DFT results

BiKS₂ (R3̄m) by WC -> theoretical VBM–CBM gap 1.37 eV [lab value: optical gap 1.55 eV (at room temperature, by diffuse reflectance, on a powder)]
cubic Laves phase Ir₂Sr by DFT (PBE) -> theoretical VBM–CBM gap 0.00 eV [lab value: band gap 0 eV (a metal, no gap)]